Calculated properties

Task: estimate the rigid-ion Morse (force field) result for scandium aluminate [No. 148].
Answer: elastic constant C44 102.7 GPa, Poisson's ratio (Hill average) 0.309, longitudinal speed of sound in a polycrystal 9.742 km/s, transverse speed of sound in a polycrystal 5.123 km/s and elastic Debye temperature 790.6 K
Experimentally, ScAlO3 (perovskite, Pnma) has a longitudinal speed of sound of 10.08 km/s (isotropic aggregate) and a transverse speed of sound of 5.72 km/s (isotropic aggregate).

Q: What does MACE-MPA-0 (machine-learned potential) give for TaMnFe₄ [No. 186]?
A: The elastic constant C44 is 75.27 GPa and the Poisson's ratio (Hill average) is 0.257.

Task: estimate the PET-OMat-S (machine-learned potential) result for Ti2NbN3 [I4/mmm].
Answer: elastic constant C44 99.04 GPa, Poisson's ratio (Hill average) 0.289, longitudinal speed of sound in a polycrystal 8.477 km/s, transverse speed of sound in a polycrystal 4.619 km/s and elastic Debye temperature 708.4 K

Q: What does EAM (force field) give for CoCuAl₃ [No. 156]?
A: The elastic constant C44 is 21.26 GPa.

Q: What does MACE-MPA-0 (machine-learned potential) give for TiHfCN [R-3m]?
A: The elastic constant C44 is 182.2 GPa.

Q: What does PET-OMat-S (machine-learned potential) give for TaNb₅N₆ [No. 187]?
A: The elastic constant C44 is 196.8 GPa and the Poisson's ratio (Hill average) is 0.229.

Task: estimate the PET-OMat-S+D3(BJ) (machine-learned potential) result for TiPBr [No. 156].
Answer: elastic constant C44 12.37 GPa and Poisson's ratio (Hill average) 0.234

Task: estimate the r²SCAN result for α-quartz GeO2 [P3121].
Answer: elastic constant C44 34.64 GPa, Poisson's ratio (Hill average) 0.230, longitudinal speed of sound in a polycrystal 4.270 km/s, transverse speed of sound in a polycrystal 2.528 km/s and elastic Debye temperature 349.4 K
When it is measured, the C44 is 37 GPa (single crystal, Brillouin scattering), the longitudinal speed of sound is 4.1 km/s (α-quartz, polycrystal) and the transverse speed of sound is 2.55 km/s (α-quartz, polycrystal). When GeO2 (amorphous) is measured, the Debye temperature is 309 K (low-temperature limit). When GeO2 (amorphous, vitreous) is measured, the Poisson's ratio is 0.197 (298 K).

Task: estimate the r²SCAN result for CuPt-ordered InGaP₂ [No. 160].
Answer: elastic constant C44 38.12 GPa, Poisson's ratio (Hill average) 0.262, longitudinal speed of sound in a polycrystal 5.455 km/s, transverse speed of sound in a polycrystal 3.099 km/s and elastic Debye temperature 360.7 K

Q: What does MACE-MPA-0 (machine-learned potential) give for Na₂Li₂TaNb₃O₁₂ [No. 146]?
A: The elastic constant C44 is 38.30 GPa, the highest zone-centre vibration of the computed cell is 886.2 cm⁻¹, the Poisson's ratio (Hill average) is 0.273, the longitudinal speed of sound in a polycrystal is 5.550 km/s, the transverse speed of sound in a polycrystal is 3.101 km/s and the elastic Debye temperature is 450.0 K.

Task: estimate the MACE-MPA-0 (machine-learned potential) result for HfZrCO [No. 160].
Answer: elastic constant C44 90.14 GPa, Poisson's ratio (Hill average) 0.291, longitudinal speed of sound in a polycrystal 5.981 km/s, transverse speed of sound in a polycrystal 3.244 km/s and elastic Debye temperature 464.8 K

Task: estimate the r²SCAN result for beta-tin(IV) nitride.
Answer: elastic constant C44 35.86 GPa